At the DFT (PBE) level, a (0001)-oriented film of Ag (≈7 Å thick, Ag → Cu substitution at the outermost Ag sites) shows a mean density of states in a window of roughly ±0.2 eV centred on EF of 0.353 states/eV per atom.

According to SevenNet-0 (machine-learned potential), monoclinic Al₃As₄In₃PSb (Cm) has a formation energy from the elements of -0.33 eV per atom.

According to hybrid DFT (HSE06), monoclinic O₂Zr has a computed largest eigenvalue gap in the neighborhood of the Fermi level of 5.208 eV and a computed energy gap between occupied and unoccupied states of 5.208 eV. When O2Zr (P21/c) is measured, the band gap is 5.5 eV.

At the DFT (PBEsol) level, the (11-20) surface of InGa2AlSb4 (R3m) (6.6 Å film) shows a surface energy of 0.54 J m⁻².

According to RPBE, Ga_Zn in cubic As₃Li₄PZn₄ (P4̄3m) (with 25% gallium) has a computed largest eigenvalue gap in the neighborhood of the Fermi level of 0.223 eV and a computed energy gap between occupied and unoccupied states of 0.000 eV.

According to rev-vdW-DF2, neutral Va_Te (next to 3 Mo) in hexagonal MoTe₄W (P6̄m2) (24-atom simulation cell, with respect to the elemental phases) has a defect formation enthalpy ΔHf of 2.88 eV.

At the DFT (PBE) level, the (11-20) surface of WMoN2 (P3m1) (7.3 Å film) shows a workfunction of 4.13 eV.

According to DFT (LDA), a sheet of VOBr (Pmmn) (2 layers) has a net spin moment of 0.67 μB/atom.